First-principles data

Calculations on Ru3Ni2Co2 (space group #8) with PBEsol yield a density of electronic states g(E) within roughly 0.4 eV on either side of the Fermi level of 1.368 states/eV per atom, a degree of spin polarisation around EF of -3.23 % and a maximum spin magnetic moment on a single atom of 1.489 Bohr magnetons. With PBEsol, we obtain for the (100) surface of InAu5Sb2 (space group P21/m) (9.7 Å film) a workfunction of 4.44 eV. Calculations on the Al_Zn^{×} defect in AlZn2Ca5 (space group #69) (supercell of 32 atoms) with HISS yield a density of electronic states g(E) within roughly 0.4 eV on either side of the Fermi level of 0.575 states/eV per atom. With mBEEF, we obtain for the P_S defect (4-fold site) in hexagonal CuS (x_P = 5.56%) a density of electronic states g(E) within roughly 0.4 eV on either side of the Fermi level of 0.332 states/eV per atom. Calculations on the Ag_Cu defect in Al3Cu2NiZr3 (space group #157) (site fraction 1/6) with r²SCAN yield a ΔE_sub of 0.75 eV. Calculations on the (001) facet of In2Ba2O5 (space group #12) (t_film = 5.9 Å) with SCAN+rVV10 yield a computed electronic band gap of 1.63 eV. Experimentally, In2Ba2O5 (Ima2) has an optical gap of 2.94 eV (at an unstated temperature, by diffuse reflectance spectroscopy, on a polycrystal). Calculations on the In_Ga^{×} defect (next to 3 As and 1 P) in Ga2In3P2As3 (space group #8) (vs. pure elements, 30 atoms/cell) with PBEsol yield a ΔEf of 0.31 eV. With r²SCAN+rVV10, we obtain for the Va_Ni^{×} defect in NiFe2V (space group #123) (supercell of 32 atoms) (remark: doubtful) a density of electronic states g(E) within roughly 0.4 eV on either side of the Fermi level of 0.596 states/eV per atom, a degree of spin polarisation around EF of -82.56 %, a total magnetic moment per cell of 22.21 Bohr magnetons and a maximum spin magnetic moment on a single atom of 2.507 Bohr magnetons. With PBEsol+DMFT, we obtain for Cr substituting for Fe in hexagonal FeGe (space group P6/mmm) (1 in 18) a largest long-lived d-shell local moment in the paramagnetic state of 1.167 Bohr magnetons and a largest instantaneous d-shell moment m_inst of 2.102 Bohr magnetons. With HSEsol, we obtain for the (001) facet of CrW2 (space group #139) (t_film = 13.7 Å) a computed electronic band gap of 0.00 eV. Calculations on SnLa5Te4 (space group #87) with PBEsol yield a frequency of the lowest Γ-point optical mode (negative values denote imaginary frequencies) of 51.25 cm^-1. With BEEF-vdW, we obtain for the (100) facet of PbSr4Se5 (space group #87) (t_film = 9.8 Å) an IP of 4.59 eV. With PBEsol+SOC, we obtain for the (110) facet of Ni4PdFe (space group #12) (t_film = 6.4 Å) an E_surf of 2.53 J m⁻². With PBEsol, we obtain for the Vac_Hf^{×} defect (site 1 of 2) in Zr2Hf3CN4 (space group #12) (supercell of 30 atoms) a density of electronic states g(E) within roughly 0.4 eV on either side of the Fermi level of 0.235 states/eV per atom. With r²SCAN, we obtain for a neutral H interstitial in Cd3InAlO6 (space group R3m) (33-atom cell, from the pure elements) (remark: doubtful) a ΔEf of -0.03 eV. Calculations on the (110) surface of Co2ZnGe (space group P4/mmm) (4.0 Å film) with r²SCAN+rVV10 yield an E_surf of 1.52 J m⁻². Calculations on the (110) facet of Ag2Pt3 (space group #139) (t_film = 3.9 Å) with r²SCAN+D3(BJ)+SOC (remark: doubtful) yield a density of electronic states g(E) within roughly 0.2 eV on either side of the Fermi level of 1.026 states/eV per atom. With PBEsol, we obtain for Co2Ti3Ge4 (space group C2/m) an enthalpy of formation of -0.54 eV per atom. With PBEsol, we obtain for a neutral Nb-on-Ti antisite in Ti2NbGe2 (space group P4/mbm) (40-atom cell, from the pure elements) a ΔEf of 0.32 eV. With r²SCAN+SOC, we obtain for Ga3PtY3 (space group #2) a density of electronic states g(E) within roughly 0.4 eV on either side of the Fermi level of 0.581 states/eV per atom. Calculations on the Hg_Ag defect in Al2AgLiSe4 (space group #121) (site fraction 1/5) with r²SCAN yield a lattice parameter a of 5.545 Å, a c lattice constant of 12.53 Å, an average nearest-neighbor distance at the 4-coordinate dopant site of 2.818 Å and a relative variation of the volume per atom of 1.560 %. With HSEsol, we obtain for ScNiCu (space group Cmcm) a computed electronic band gap of 0.00 eV. With r²SCAN, we obtain for a neutral Mo vacancy (site 1 of 2) in Mo4AlGeC2 (space group P-6m2) (32-atom cell) an average outward breathing displacement of the defect's nearest neighbours of -0.072 Å and a largest atomic shift in the host crystal of 0.082 Å. Calculations on Ru2FeSc3Si3 (space group #38) with PBEsol yield a net magnetization of 0.04 Bohr magnetons per atom.